{"formula": "In5AlP6", "sg": "P-4m2", "xc": "GFN1-xTB (tight binding)", "cell volume per atom [Å³ per atom]": 25.6}
{"formula": "orthorhombic FePtPd2Ni4", "sg": "No. 25", "case": "+0.5% (010) biaxial strain", "xc": "EAM (force field)", "cell volume per atom [Å³ per atom]": 12.4}
{"formula": "trigonal TiTaAl2", "sg": "No. 156", "case": "-1.2% (0001) biaxial strain", "xc": "EAM (force field)", "remark": "doubtful: it relaxed to a cell whose proportions differ from the given one's by over 8%", "cell volume per atom [Å³ per atom]": 17.2}
{"formula": "orthorhombic Nb3WO8", "sg": "No. 65", "xc": "DFT-r2SCAN", "cell volume per atom [Å³ per atom]": 11.6}
{"formula": "Li2Nb4O11", "sg": "C2/m", "xc": "PBE+D3(BJ)", "cell volume per atom [Å³ per atom]": 13.3}
{"formula": "Zr3Sn", "sg": "Fm-3m", "experimental value": "Zr3Sn (Pm-3n): volume = 22.31 Å³/atom (diffraction)", "xc": "DFT-r2SCAN", "cell volume per atom [Å³ per atom]": 22.1}
{"formula": "orthorhombic KLaHf2O6", "sg": "No. 38", "xc": "DFT-r2SCAN", "cell volume per atom [Å³ per atom]": 13.7}
{"formula": "LiH", "sg": "P63/mmc", "experimental value": "LiH (Fm-3m): volume = 8.45 Å³/atom (diffraction)", "xc": "vdW-DF", "cell volume per atom [Å³ per atom]": 9.7}
{"formula": "rhombohedral ZnSnO3", "sg": "No. 155", "case": "-2% (0001) biaxial strain", "xc": "PBEsol+D3", "cell volume per atom [Å³ per atom]": 11.2}
{"formula": "tetragonal RhPtTi2", "sg": "No. 123", "xc": "SevenNet-l3i5 (machine-learned potential)", "cell volume per atom [Å³ per atom]": 15.6}
{"formula": "tetragonal NaAuCl2", "sg": "No. 123", "xc": "DFT-PBE", "cell volume per atom [Å³ per atom]": 22.3}
{"formula": "Fe2H3P3O9", "sg": "P63/m", "experimental value": "volume = 12.10 Å³/atom (diffraction)", "xc": "MACE-MPA-0 (machine-learned potential)", "remark": "not the ground state", "cell volume per atom [Å³ per atom]": 13.3}